First-principles data

PET-OMAD-S (machine-learned potential) gives Ga2SiTe in I-42d a mean atomic volume of 25.4 Å³ per atom. HSE06+D3 predicts that GaGeS$_3$ in P$\bar{3}$1m has a mean atomic volume of 21.0 Å³ per atom. MACE-MPA-0 (machine-learned potential) predicts that Sc$_5$As$_4$S in Immm has a mean atomic volume of 20.1 Å³ per atom. r2SCAN predicts that Cu2Al5 in I4/mmm has a mean atomic volume of 14.5 Å³ per atom. SevenNet-0 (machine-learned potential) predicts that YScCO in C2/m has a mean atomic volume of 15.6 Å³ per atom. r2SCAN predicts that VFeSb in P63/mmc has a mean atomic volume of 15.0 Å³ per atom. PBEsol predicts that ErCrO$_4$ in I4$_1$/a has a mean atomic volume of 11.5 Å³ per atom. As measured, ErCrO4 (I41/amd) has a volume of 12.89 Å³/atom (diffraction). r2SCAN gives NaMoIn$_2$F$_6$ in P4/mmm a mean atomic volume of 15.9 Å³ per atom.